Calculated properties

NiPdSi2 (space group Pmm2, orthorhombic), C-on-Si substitution (next to 2 Ni, 4 Pd and 4 Si), 25% C; SCAN; density of states within about 0.4 eV of the Fermi energy 0.310 states/eV per atom
α-SrSi2, (001) slab, 4.9 Å film; DFT (PBEsol) (remark: doubtful: it includes the strain energy of another functional's geometry); surface energy σ 0.92 J m⁻²
TiMoGe2Si2 (space group F222), (110) surface, 4.2 Å film; DFT-LDA; density of states within about 0.2 eV of the Fermi energy 0.552 states/eV per atom
InN (space group F-43m, cubic), (110) slab, 7.1 Å film; PET-OMAD-S (machine-learned potential); surface energy σ 1.44 J m⁻²
NiTeSe (space group P3m1, trigonal), (11-20) slab, 5.6 Å film; r2SCAN meta-GGA; density of states within about 0.2 eV of the Fermi energy 0.633 states/eV per atom
Mg2SiSe6S (space group R3, rhombohedral), 2D sheet, 2 layers; PBE+D3(BJ) (remark: doubtful); electron affinity 4.94 eV
TiAsCl, neutral vacant As site in a sheet, 36-atom cell; RPBE (remark: doubtful); work function φ 4.17 eV
akimotoite (MgSiO3) (space group R-3, rhombohedral), (10-11) slab, 8.0 Å film; PBE+D3 (remark: doubtful: it includes the strain energy of another functional's geometry); surface energy σ 1.98 J m⁻²
MoWGe2Si2 (space group Amm2, orthorhombic), (010) slab, 4.6 Å film; DFT (PBE); average nearest-neighbor distance 2.550 angstrom; extent of the slab's atomic coordinates along the surface normal 3.101 angstrom; minimum nearest-neighbour distance 2.485 angstrom
Pt2S2SeTe (space group P3m1, trigonal), neutral Pt self-interstitial, 24-atom cell, from the pure elements; r2SCAN+rVV10 (remark: doubtful: it includes the strain energy of another functional's geometry); energy of formation 1.99 eV
Zn7MgO8 (space group Amm2, orthorhombic), neutral Mg antisite on the Zn site (site 3 of 4), 32-atom cell, from the pure elements; DFT (PBEsol); energy of formation -2.37 eV
BiSb3Te6 (space group Pm, monoclinic); r2SCAN+D4; calculated energy band gap 0.15 eV [experiment: BiSb3Te6 (alloy, R-3m): band gap 0.17 eV (FTIR absorption edge)]
Hf2BaCaO6 (space group Amm2, orthorhombic); r2SCAN meta-GGA; calculated energy band gap 4.35 eV
Si3Ge3N8 (space group Pm, monoclinic), C-on-N substitution (site 5 of 8), 6.25% C; DFT (PBE); calculated max. energy gap near EF 1.886 eV; calculated energy gap between occupied and unoccupied states 0.450 eV
ZnS (space group R3m), neutral S vacancy (site 3 of 4), 32-atom cell; DFT (PBEsol); average nearest-neighbor outward relaxation at the defect site -0.221 angstrom; maximum displacement of a host atom from its unrelaxed position 0.546 angstrom
CdPbTe2O6 (space group Pm, monoclinic); MACE-MPA-0 (machine-learned potential); heat of formation -1.22 eV per atom